Calculated properties

BrCaNSr (P-3m1, trigonal)
functional: DFT-PBEsol
volume per atom: 21.7 Å^3/atom

Rh2Ta (Cmcm, orthorhombic), -2.4% biaxial strain parallel to (010)
functional: HISS
volume per atom: 14.4 Å^3/atom

CdCl2 (P3m1, trigonal)
functional: r²SCAN+D3(BJ)
volume per atom: 24.8 Å^3/atom
measured: CdCl2 (R-3m): volume = 24.94 Å³/atom (diffraction)

Si4TiVZr2 (Pm, monoclinic)
functional: DFT-r2SCAN
volume per atom: 15.9 Å^3/atom

Cl4CsMgRb (I4mm, tetragonal)
functional: PET-OMat-S (machine-learned potential)
volume per atom: 31.4 Å^3/atom

LiMg2NTe (P4/mmm, tetragonal)
functional: revTPSS
volume per atom: 16.0 Å^3/atom

AsBr2ClZn3 (Pm, monoclinic)
functional: DFT-r2SCAN
volume per atom: 27.2 Å^3/atom

TiAgCu4 (F-43m)
functional: DFT (LDA)
volume per atom: 12.5 Å^3/atom

BaCa2OP2Sr (I4mm, tetragonal), -1% uniaxial strain parallel to [001]
functional: DFT-PBEsol
volume per atom: 23.7 Å^3/atom

VPtS3Te (P3m1)
functional: rVV10
volume per atom: 21.4 Å^3/atom

GePd3Sr2 (R-3m, rhombohedral)
functional: optB88-vdW
volume per atom: 20.8 Å^3/atom

SbGa3N2As2 (P3m1)
functional: PBEsol+D3(BJ)
volume per atom: 16.3 Å^3/atom

NbNiSi (I4/mmm, tetragonal)
functional: DFT-PBEsol
volume per atom: 13.3 Å^3/atom

beta-O5V2 (P2_1/m, monoclinic)
functional: r²SCAN+D3(BJ)
volume per atom: 11.2 Å^3/atom
measured: O5V2 (Pmmn): volume = 12.91 Å³/atom (diffraction)

Ni2TiWZn2 (P-3m1, trigonal)
functional: DFT-PBEsol
volume per atom: 12.8 Å^3/atom

CdN6 (C2, monoclinic)
functional: DFT-r2SCAN
volume per atom: 14.3 Å^3/atom